Formula; Space group; System; lab value; Method; net spin moment [μ_B/atom]
Heusler Co2MnGa; Fm-3m; -; saturation moment per atom 1.018 μB (single crystal, 5 K, SQUID magnetometry); HSE12s; 1.98
TiCo2Ga; Fm-3m; +4.5% biaxial strain in the (001) plane, other dimensions held; unstrained TiCo2Ga (L2_1, Fm-3m): saturation moment per atom 0.188 μB; WC; 0.25